Computed values

Task: estimate the r2SCAN result for Zn_{Cr} in hexagonal intermetallic Nb2CrCo3 in P6_3/mmc, No. 194 (25% Zn-doped).
Answer: DOS near EF (about ±0.4 eV) 1.126 states/eV per atom

Q: What does PBE+D3(BJ) give for V_{Ti}[0] in trigonal ordered Hf0.5Ti0.5Se2 in P-3m1, No. 164 (calculated in a cell of 24 atoms)?
A: The DOS near EF (about ±0.4 eV) is 0.402 states/eV per atom.

Q: What does PBEsol give for monoclinic Si8C7Ge in Pm, No. 6?
A: The DOS near EF (about ±0.4 eV) is 0.078 states/eV per atom.

Task: estimate the PBE result for V_{Ta}[0] (site 1 of 2) in orthorhombic tantalum tungsten nitride (TaWN2) in Pmm2, No. 25 (calculated in a cell of 24 atoms).
Answer: DOS near EF (about ±0.4 eV) 0.244 states/eV per atom

Task: estimate the PW91 result for a neutral Hg-on-Mg antisite (8-fold site) in Mg5Hg3 in P63/mcm (32-atom cell).
Answer: DOS near EF (about ±0.4 eV) 0.303 states/eV per atom

Task: estimate the LDA result for Au_{Co} in tetragonal intermetallic IrCoAl2 in P4/mmm, No. 123 (25% Au-doped) (remark: doubtful: the run may have ended in a false, metastable or unconverged electronic or spin state).
Answer: DOS near EF (about ±0.4 eV) 0.444 states/eV per atom, degree of spin polarisation around EF 0.50 %, net μ_spin per cell 0.209 Bohr magnetons and max. atomic spin moment ms 0.071 Bohr magnetons

Task: estimate the r2SCAN result for hexagonal intermetallic Ru3Pt in P-6m2, No. 187 (at a (0001) biaxial strain of -1%).
Answer: DOS near EF (about ±0.4 eV) 0.974 states/eV per atom

Q: What does r2SCAN give for Cl_{C} (next to 6 Ti) in rhombohedral titanium tungsten carbide (Ti7WC4) in R3m, No. 160 (1 in every 8 substituted)?
A: The DOS near EF (about ±0.4 eV) is 0.701 states/eV per atom.

Task: estimate the LAK result for rhombohedral Ti5Nb2C3N4 in R3m, No. 160.
Answer: DOS near EF (about ±0.4 eV) 0.325 states/eV per atom

Task: estimate the PBEsol result for Rb substituting for Ba in BaIr2P2 in I4/mmm (1 in 5).
Answer: DOS near EF (about ±0.4 eV) 0.429 states/eV per atom

Task: estimate the PBE+D3(BJ) result for monoclinic ordered K6CTe0.5Se0.5 in P2/m, No. 10.
Answer: DOS near EF (about ±0.4 eV) 0.623 states/eV per atom

Task: estimate the PBEsol result for Cu_{Mn} in cubic intermetallic MgMn in Pm-3m, No. 221 (1 in every 16 substituted).
Answer: DOS near EF (about ±0.4 eV) 0.876 states/eV per atom, degree of spin polarisation around EF -3.49 %, net μ_spin per cell 4.043 Bohr magnetons and max. atomic spin moment ms 3.464 Bohr magnetons

Task: estimate the r2SCAN result for V_{Ru}[0] (site 2 of 2) in C14 ScRu2 (calculated in a cell of 36 atoms).
Answer: DOS near EF (about ±0.4 eV) 0.990 states/eV per atom

Q: What does PBEsol give for orthorhombic molybdenum cobalt silicide (Mo3Co2Si3) in Cmcm, No. 63?
A: The DOS near EF (about ±0.4 eV) is 0.807 states/eV per atom.

Q: What does PBE give for Mo_{Ti} in Ti2CGe MAX phase in P6_3/mmc, No. 194 (1 in every 16 substituted)?
A: The DOS near EF (about ±0.4 eV) is 0.443 states/eV per atom.

Q: What does LAK give for Zr_{Ta} in tetragonal TaSiAs in P4/nmm, No. 129 (25% Zr-doped)?
A: The DOS near EF (about ±0.4 eV) is 0.224 states/eV per atom.

Q: What does PBEsol give for cubic intermetallic NaZn13 in Fm-3c, No. 226?
A: The DOS near EF (about ±0.4 eV) is 0.156 states/eV per atom.

Task: estimate the LAK result for tetragonal manganese distannide (MnSn2) in I4/mcm, No. 140.
Answer: DOS near EF (about ±0.4 eV) 0.560 states/eV per atom, degree of spin polarisation around EF -27.69 % and max. atomic spin moment ms 3.278 Bohr magnetons
When it is measured, the ordered moment is 2.33 μB (for Mn, neutron diffraction).

Task: estimate the PBEsol result for Sb_{Mo} (site 2 of 2) in trigonal tungsten molybdenum nitride (W2MoN3) in P3m1, No. 156 (1 in every 8 substituted).
Answer: DOS near EF (about ±0.4 eV) 0.608 states/eV per atom

Q: What does WC give for tetragonal intermetallic TiAu4 in I4/m, No. 87 (remark: doubtful)?
A: The DOS near EF (about ±0.4 eV) is 0.499 states/eV per atom.

Task: estimate the r2SCAN result for S_{N} in hexagonal molybdenum mononitride (MoN) in P6_3/mmc, No. 194 (1 in every 16 substituted).
Answer: DOS near EF (about ±0.4 eV) 0.423 states/eV per atom

Task: estimate the PBE result for damiaoite (PtIn2).
Answer: DOS near EF (about ±0.4 eV) 0.377 states/eV per atom

Task: estimate the r2SCAN result for V_{In}[0] (12-fold site) in tetragonal intermetallic AuIn4 in I4/mmm, No. 139 (calculated in a cell of 25 atoms).
Answer: DOS near EF (about ±0.4 eV) 0.403 states/eV per atom

Q: What does LDA give for triclinic Ti6CN5 in P-1, No. 2?
A: The DOS near EF (about ±0.4 eV) is 0.389 states/eV per atom.

Q: What does r²SCAN+D3(BJ) give for Se_{S}[0] in trigonal Hf3SSe2Te3 in P3m1, No. 156 (calculated in a cell of 36 atoms)?
A: The DOS near EF (about ±0.4 eV) is 0.167 states/eV per atom.

Task: estimate the PBEsol result for a neutral Mo vacancy (site 1 of 2) in WMoN2 in Pmm2 (32-atom cell).
Answer: DOS near EF (about ±0.4 eV) 0.454 states/eV per atom

Q: What does r2SCAN give for a neutral Si-on-Pd antisite in Co2PtPdSi4 in Pm (32-atom cell)?
A: The DOS near EF (about ±0.4 eV) is 0.270 states/eV per atom.

Q: What does LDA give for monoclinic ordered WGe0.5Si1.5 in P2/m, No. 10?
A: The DOS near EF (about ±0.4 eV) is 0.165 states/eV per atom.

Task: estimate the LDA result for Ga_{Si} (next to 3 C and 1 Ge) in trigonal Si3CGe2 in P3m1, No. 156 (doped with 16.7% gallium, biaxially strained by +2.25% in the ordered crystal's own (0001) plane).
Answer: DOS near EF (about ±0.4 eV) 0.204 states/eV per atom

Task: estimate the LDA result for half-Heusler NiMnSb in F-43m, No. 216.
Answer: DOS near EF (about ±0.4 eV) 0.284 states/eV per atom, degree of spin polarisation around EF 71.01 % and max. atomic spin moment ms 3.897 Bohr magnetons
In the lab, it shows an ordered moment of 3.85 μB (half-Heusler, for Mn, spin moment only, XMCD sum rules).

Task: estimate the PBE result for B substituting for C (site 3 of 3) in Hf3W3C5 in Cm (20% B).
Answer: DOS near EF (about ±0.4 eV) 0.288 states/eV per atom

Task: estimate the PBEsol result for monoclinic platinum lithium silver hydride (Pt2Li3AgH4) in C2, No. 5.
Answer: DOS near EF (about ±0.4 eV) 0.122 states/eV per atom